formula, symmetry, system, expt., method, remark, result
Cd3Zn2Se3Te2, Cm, "under uniaxial strain of -2.25% in the [100] direction, other dimensions fixed", -, DFT (r2SCAN), -, calculated minimum direct band gap 1.011 eV
wolframite-type InVO4, P2/c, +1.6% biaxial strain in the (001) plane, -, DFT (r2SCAN), -, calculated minimum direct band gap 1.977 eV
GeSi3, P-4m2, -, -, hybrid DFT (HSE06), -, calculated minimum direct band gap 1.218 eV
zinc sulfide, Cmcm, -, "ZnS (zincblende, F-43m): band gap = 3.54 eV (300 K, direct)", vdW-DF-C09, -, calculated minimum direct band gap 2.020 eV
BaCaMg4As4, Cmme, -, -, HSEsol, -, calculated minimum direct band gap 1.225 eV
Rb2AgF5, P4/mmm, -0.5% uniaxial strain along [100], -, hybrid DFT (HSE06), doubtful, calculated minimum direct band gap 0.429 eV
KSeO4, P-1, +0.75% uniaxial strain along [100], -, DSH, "doubtful: the step to a band edge, which was taken from another method's bands, may not hold here", calculated minimum direct band gap 9.030 eV
Cs2SnCl2At2, I4/mmm, -, -, hybrid DFT (HSE06), -, calculated minimum direct band gap 2.120 eV; m_h* (harmonic average over directions) 0.342 mₑ
zinc-blende cadmium selenide, F-43m, "(110) biaxial strain, ε = +1.6%", "unstrained CdSe (zincblende, F-43m): band gap = 1.7 eV (300 K)", evGW0@r2SCAN, -, calculated minimum direct band gap 1.501 eV
C9H7N5, P-1, at 3 GPa, -, DD-r2SCANH, -, calculated minimum direct band gap 5.889 eV
CdGe5O6, -, sheet, -, DFT-PBEsol, -, calculated minimum direct band gap 1.329 eV
C12H4N2Se2, P-1, -, -, r2SCAN+D3(BJ), -, calculated minimum direct band gap 0.498 eV
CdAl2O4, P-42m, -, -, GW (G0W0 from r2SCAN), -, calculated minimum direct band gap 4.905 eV
Zn2Pb2GeO8, C2/m, lattice parameters set to Zn2Sn2GeO8 values, -, DFT-PBEsol, -, calculated minimum direct band gap 0.864 eV
zinc metasilicate, R-3c, -, -, DFT (r2SCAN), -, calculated minimum direct band gap 4.538 eV
zinc telluride, P6422, under 8 GPa, ZnTe (F-43m) at ambient pressure: band gap = 2.39 eV (2 K), TPSSh, -, calculated minimum direct band gap 1.796 eV
tungsten trisulfide, Pbcn, under 0.5 GPa, -, r2SCAN+D3(BJ), -, calculated minimum direct band gap 1.040 eV
CuAgCdSiSe2Te2, C2, -, -, hybrid DFT (HSE06), -, calculated minimum direct band gap 1.087 eV
Rb4K8SbAsBi2, Imm2, -, -, WC, doubtful: the gap is so narrow that the bands may be crossed or inverted, calculated minimum direct band gap 0.041 eV
CO2, P42/mnm, at 4 GPa, -, hybrid DFT (HSE06), -, calculated minimum direct band gap 9.261 eV
Sc3GaAl4N8, Cm, +2% biaxial strain in the (010) plane, -, GW (G0W0 from r2SCAN), -, calculated minimum direct band gap 4.455 eV
Rb4CdAs2, R-3m, lattice parameters set to K4CdAs2 values, -, DFT (r2SCAN), -, calculated minimum direct band gap 1.206 eV
Pb2CdHgSe4, P3m1, -, -, PBE0, -, calculated minimum direct band gap 1.863 eV
K2CuAgHf2O6, Amm2, -, -, DFT (r2SCAN), -, calculated minimum direct band gap 2.450 eV
BaPdS2, Cmcm, "(001) biaxial strain, ε = -1%", -, optB88-vdW, -, calculated minimum direct band gap 0.263 eV
sodium disulfide, Cmce, -, -, GLLB-SC, -, calculated minimum direct band gap 3.846 eV
Al2Ti2O7, C2/c, under 3 GPa, -, TPSS, -, calculated minimum direct band gap 3.747 eV
K4WO5, I4, "(110) biaxial strain, ε = +1%", -, PBEsol+D3(BJ)-ATM, -, calculated minimum direct band gap 3.607 eV
Pd2Se3, Cmcm, -, -, B3PW91, -, calculated minimum direct band gap 1.374 eV; median energy of optical transitions 3.820 eV
carbon tetraiodide, I-42m, "under uniaxial strain of +1.6% in the [110] direction, other dimensions fixed", -, HSE06+D3, -, calculated minimum direct band gap 2.179 eV
GaAl4P2As3, R3m, "+3.6% shear, axes [11-20] and [0001]", -, DFT-PBEsol, -, calculated minimum direct band gap 1.452 eV
zinc orthotitanate, I4/mmm, -, "Zn2TiO4 (cubic inverse spinel, Fd-3m): optical gap = 3.44 eV (direct Tauc plot, phase assigned within multiphase powder, diffuse reflectance Tauc plot)", hybrid DFT (HSE06), -, calculated minimum direct band gap 2.402 eV